When hexagonal trisodium antimonide (P63/mmc, hexagonal) is calculated with PBEsol on HSE06 bands with spin–orbit coupling, the electron mobility at 300 K (mean over directions) is 801.3 cm²/(V s), the electron mobility at 300 K (in the basal plane) is 801.0 cm²/(V s), the electron mobility at 300 K (along c) is 801.8 cm²/(V s), the hole mobility at 300 K (mean over directions) is 44.21 cm²/(V s), the hole mobility at 300 K (in the basal plane) is 60.09 cm²/(V s) and the hole mobility at 300 K (along c) is 12.46 cm²/(V s).
We ran PBEsol on HSE06 bands with spin–orbit coupling on ordered Mg0.75Cd0.25S (Cmmm, orthorhombic) and found that its electron mobility at 300 K (mean over directions) is 148.4 cm²/(V s).
We ran PBEsol on HSE06 bands with spin–orbit coupling on MgZnO2 (P-6m2) and found that its electron mobility at 300 K (mean over directions) is 227.2 cm²/(V s), its electron mobility at 300 K (in the basal plane) is 238.4 cm²/(V s), its electron mobility at 300 K (along c) is 204.9 cm²/(V s), its electron mobility at 300 K (in the strained plane, on average) is 221.7 cm²/(V s) and its electron mobility at 300 K (normal to the strained plane) is 238.4 cm²/(V s).
When zincblende boron monophosphide ([110] axis strained uniaxially by -2%) is calculated with PBEsol on HSE06 bands with spin–orbit coupling, the electron mobility at 300 K (mean over directions) is 1737 cm²/(V s), the electron mobility at 300 K (along the stress) is 1401 cm²/(V s), the electron mobility at 300 K (across the stress, on average) is 1905 cm²/(V s), the hole mobility at 300 K (mean over directions) is 3436 cm²/(V s), the hole mobility at 300 K (along the stress) is 5935 cm²/(V s) and the hole mobility at 300 K (across the stress, on average) is 2187 cm²/(V s). Experimentally, unstrained BP (adamantine, F-43m) has a hole mobility of 500 cm²/(V s) (300 K, Hall mobility). Experimentally, unstrained BP (zincblende, F-43m) has an electron mobility of 120 cm²/(V s).
When LiZrPtIn (F-43m, cubic) is calculated with PBEsol on HSE06 bands with spin–orbit coupling, the electron mobility at 300 K (mean over directions) is 37.75 cm²/(V s), the electron mobility at 300 K (in the strained plane, on average) is 37.75 cm²/(V s), the electron mobility at 300 K (normal to the strained plane) is 37.75 cm²/(V s), the hole mobility at 300 K (mean over directions) is 38.06 cm²/(V s), the hole mobility at 300 K (in the strained plane, on average) is 38.06 cm²/(V s) and the hole mobility at 300 K (normal to the strained plane) is 38.06 cm²/(V s).
We ran PBEsol on HSE06 bands with spin–orbit coupling on YSc2InN4 (Cmmm, orthorhombic) (ε_biax = +1% in the (001) plane) (remark: doubtful) and found that its electron mobility at 300 K (mean over directions) is 207.1 cm²/(V s), its electron mobility at 300 K (in the strained plane, on average) is 169.4 cm²/(V s) and its electron mobility at 300 K (normal to the strained plane) is 282.7 cm²/(V s).
When r-BN (R3m) (-1% biaxial strain in the (0001) plane) is calculated with PBEsol on HSE06 bands with spin–orbit coupling (remark: doubtful: the result may have an error that comes from the set-up or the analysis), the electron mobility at 300 K (mean over directions) is 173.6 cm²/(V s), the electron mobility at 300 K (in the strained plane, on average) is 188.6 cm²/(V s), the electron mobility at 300 K (normal to the strained plane) is 143.6 cm²/(V s), the hole mobility at 300 K (mean over directions) is 134.1 cm²/(V s), the hole mobility at 300 K (in the strained plane, on average) is 189.3 cm²/(V s) and the hole mobility at 300 K (normal to the strained plane) is 23.44 cm²/(V s). Experimentally, unstrained BN (cubic, F-43m) has an electron mobility of 200 cm²/(V s) (300 K) and a hole mobility of 500 cm²/(V s) (300 K).
When gamma-indium(II) selenide is calculated with PBEsol on HSE06 bands with spin–orbit coupling, the electron mobility at 300 K (mean over directions) is 1032 cm²/(V s), the electron mobility at 300 K (in the basal plane) is 864.3 cm²/(V s), the electron mobility at 300 K (along c) is 1368 cm²/(V s), the hole mobility at 300 K (mean over directions) is 126.1 cm²/(V s), the hole mobility at 300 K (in the basal plane) is 40.68 cm²/(V s) and the hole mobility at 300 K (along c) is 296.8 cm²/(V s). Experiment gives it an electron mobility of 1390 cm²/(V s) (3.2e+14 carriers per cm³, in the basal plane, 295 K, Hall mobility, Hall effect). Experiment gives InSe (phase not stated) a hole mobility of 5 cm²/(V s).